Calculated properties

Task: estimate the DFT-PBEsol result for cubic BaTiO3 (space group Pm-3m) (-1.5% uniaxial deformation along [111]).
Answer: cell volume per atom 12.4 Å^3/atom
In the lab, unstrained BaTiO3 (Pm-3m) shows a volume of 12.89 Å³/atom (diffraction).

Task: estimate the PBE+D3 result for In1 N1.
Answer: cell volume per atom 16.0 Å^3/atom
Measurements on it find a volume of 15.39 Å³/atom (diffraction).

Q: What does DFT (LDA) give for tungstenite (WS2) (space group P6_3/mmc) (-2.25% uniaxial deformation along [11-20])?
A: The cell volume per atom is 16.8 Å^3/atom.
In the lab, unstrained WS2 (P63/mmc) shows a volume of 17.68 Å³/atom (diffraction).

Q: What does PET-OMat-S (machine-learned potential) give for tetragonal Ba1 Li2 Rb1 Se4 (space group I4mm)?
A: The cell volume per atom is 26.6 Å^3/atom.

Task: estimate the AM05 result for NiAs-type ScTe (space group P6_3/mmc) (+3% biaxial strain parallel to (0001)).
Answer: cell volume per atom 25.2 Å^3/atom

Task: estimate the DFT-PBEsol result for Mo3Ru3Co (space group R3m).
Answer: cell volume per atom 13.8 Å^3/atom

Task: estimate the PBE+U result for LiFeMnO4 (space group Imma).
Answer: cell volume per atom 10.5 Å^3/atom

Task: estimate the EAM (force field) result for tetragonal Au1 Fe1 Pd6 (space group P4/mmm).
Answer: cell volume per atom 14.6 Å^3/atom

Task: estimate the DFT-PBE result for tetragonal Ba1 Ga1 In2 Na1 P4 (space group P-42m) (-4.5% uniaxial deformation along [001]).
Answer: cell volume per atom 28.1 Å^3/atom

Q: What does DFT-PBEsol give for PdTe2 (space group P-3m1) (+1.6% biaxial strain in the (0001) plane)?
A: The cell volume per atom is 24.2 Å^3/atom.
When unstrained PdTe2 (P-3m1) is measured, the volume is 23.90 Å³/atom (113 K, diffraction).

Q: What does EAM (force field) give for orthorhombic Ta1 W7 (space group Cmmm)?
A: The cell volume per atom is 16.1 Å^3/atom.

Task: estimate the rev-vdW-DF2 result for hexagonal F1 Nb1 P1 (space group P-6m2).
Answer: cell volume per atom 15.8 Å^3/atom

Task: estimate the rev-vdW-DF2 result for trigonal Ga1 Ge2 Sb1 Te5 (space group P3m1).
Answer: cell volume per atom 28.4 Å^3/atom

Task: estimate the GFN1-xTB (tight binding) result for trigonal Nb1 Se8 Ti2 W1 (space group P3m1) (external pressure of 6 GPa).
Answer: cell volume per atom 16.9 Å^3/atom

Q: What does rigid-ion Morse (force field) give for tetragonal O6 Sr2 Ti1 Zr1 (space group I4/m)?
A: The cell volume per atom is 13.1 Å^3/atom.

Task: estimate the DFT-PBE result for monoclinic Ge1 N4 Si2 (space group Cc) (-2.4% uniaxial deformation along [010]).
Answer: cell volume per atom 10.2 Å^3/atom

Q: What does SevenNet-l3i5 (machine-learned potential) give for MnCo2Ge (space group Fm-3m)?
A: The cell volume per atom is 11.8 Å^3/atom.

Q: What does PET-OMAD-S (machine-learned potential) give for cubic Cu1 Y1 (space group Pm-3m)?
A: The cell volume per atom is 20.1 Å^3/atom.

Q: What does optB88-vdW give for tetragonal PbTiO3 (space group P4mm)?
A: The cell volume per atom is 12.9 Å^3/atom.
As measured, it has a volume of 12.62 Å³/atom (298 K, diffraction).

Task: estimate the DFT-PBEsol result for rhombohedral C4 Ta3 W1 (space group R-3m) (external pressure of 20 GPa).
Answer: cell volume per atom 10.2 Å^3/atom

Task: estimate the EAM (force field) result for monoclinic Al4 Pt1 (space group C2/m) (external pressure of 10 GPa).
Answer: cell volume per atom 14.6 Å^3/atom

Q: What does PET-MAD-S 1.6 (machine-learned potential) give for orthorhombic N4 Nb1 Ta1 Zr2 (space group Pmm2) (-1% biaxial strain parallel to (001))?
A: The cell volume per atom is 11.1 Å^3/atom.

Q: What does MACE-MPA-0 (machine-learned potential) give for NiCu3 (space group C2/m) (+0.75% biaxial strain in the (001) plane)?
A: The cell volume per atom is 11.8 Å^3/atom.

Q: What does DFT-PBEsol give for CdCo3O4 (space group Pm) (remark: not the ground state)?
A: The cell volume per atom is 11.9 Å^3/atom.